Simulation summary

Formula; Space group; System; experiment; Method; Result
scheelite ScVO4; -; -; ScVO4 (I41/amd): optical gap = 3.49 eV (77 K, lowest band of the luminescence excitation spectrum); MVS; "calculated largest energy gap near the Fermi level 2.779 eV; calculated HOMO-LUMO energy gap ΔE_HL 2.779 eV"
CdZn2O3; Cc; nitrogen replacing oxygen (site 1 of 3), site fraction 1/18; -; r²SCAN; "total spin magnetic moment of the cell 1 μ_B; maximum atom-resolved spin moment 0.532 μ_B"